Computed values

orthorhombic ZnBi (space group Pbca), (001) biaxial strain, ε = +0.8% / SevenNet-l3i5 (machine-learned potential) / V/N: 28.6 Å³/atom; vs experimental value: unstrained ZnBi (P63mc): volume = 33.44 Å³/atom (diffraction)
rhombohedral WSiC$_{2}$ (space group R3m) / PET-OMat-S (machine-learned potential) / V/N: 11.7 Å³/atom
rhombohedral Hf$_{5}$CN$_{4}$ (space group R-3m), (0001) biaxial strain, ε = -0.8% / PBEsol / V/N: 11.5 Å³/atom
trigonal Ge$_{2}$C (space group P3m1) / LDA / V/N: 14.3 Å³/atom